According to r2SCAN, Hf3SnO8 (space group Pmmm) has a calculated band gap of 3.2 eV. In the lab, MgTa2O6 (P42/mnm) shows a band gap of 4.28 eV (absorption edge in optical transmission). At the HSE06 level, MgTa2O6 (space group I41/amd) shows a calculated band gap of 4.1 eV. At the r2SCANh level, Li₃SiS (space group R3̄m) shows a calculated band gap of 1.5 eV. At the HSE06 level, Sr2ThAs2Se (space group P-3m1) shows a calculated band gap of 1.2 eV. According to r2SCAN, TiGe2NbO6 (space group P1) has a calculated band gap of 0.3 eV. At the HSE06 level, SnV₂Br₆ (space group P1̄) shows a calculated band gap of 2.7 eV. According to GW (G₀W₀@r2SCAN), Cs₂ZnGeS₄ (space group C2) (start: r²SCAN) has a calculated band gap of 4.9 eV. According to HSE06, Ca₂MgWO₆ (space group P2₁/c) has a calculated band gap of 4.9 eV. At the HSEsol level, ThGeO4 (space group I41/amd) shows a calculated band gap of 5.8 eV. At the DD-r2SCANH with spin-orbit coupling level, ZnAl₂Te₄ (space group P4̄2₁m) shows a calculated band gap of 2.4 eV. According to HSE06, YAsO₄ (space group Cmcm) has a calculated band gap of 5.9 eV. At the HSEsol level, Ba₂AlTaO₆ (space group Fm3̄m) shows a calculated band gap of 5.2 eV.